DFT results

hexagonal Sc5MnBi3 (space group P63/mcm, No. 193) was studied in DFT (PBE), where its volume per atom equals 22.9 Å³ per atom.

rhombohedral MgZn3STe3 (space group R3m, No. 160) was studied in DFT (PBEsol), where its volume per atom equals 26.9 Å³ per atom.

Within hybrid DFT (HSE06), Ag2Al2S3Te (space group C2) (+1.6% uniaxial strain along [001]) is found to have a volume per atom of 23.5 Å³ per atom.

Within DFT (r2SCAN), rhombohedral BaCa3Pd6Cu2 (space group R3m, No. 160) is found to have a volume per atom of 19.0 Å³ per atom.

Within hybrid DFT (HSE06), monoclinic ordered SnSe0.75S0.25 (space group C2, No. 5) is found to have a volume per atom of 27.8 Å³ per atom.

Within DFT (PBEsol), monoclinic CeMnOTe2 (space group C2/m, No. 12) is found to have a volume per atom of 20.8 Å³ per atom.

Within PET-OMat-S (machine-learned potential), rhombohedral Co3AuSn6 (space group R-3m, No. 166) is found to have a volume per atom of 19.9 Å³ per atom.

orthorhombic In5GaP5Sb (space group Pmm2, No. 25) was studied in GFN1-xTB (tight binding), where its volume per atom equals 26.7 Å³ per atom.

Within AM05, tetragonal LuZrN2 (space group P4/mmm, No. 123) is found to have a volume per atom of 12.3 Å³ per atom.

monoclinic AuInGeSe2S2 (space group C2, No. 5) (-0.8% uniaxial strain along [100]) was studied in PET-OMat-S (machine-learned potential), where its volume per atom equals 25.5 Å³ per atom.

hexagonal ScTe (scandium monotelluride) (space group P63/mmc, No. 194) (-0.75% biaxial strain in the (10-10) plane) was studied in MACE-MPA-0 (machine-learned potential), where its volume per atom equals 25.3 Å³ per atom. Experiment gives unstrained ScTe (P63/mmc) a volume of 24.71 Å³/atom (293 K, diffraction).

CuCr2IO6 (space group R3) was studied in DFT (r2SCAN), where its volume per atom equals 10.9 Å³ per atom.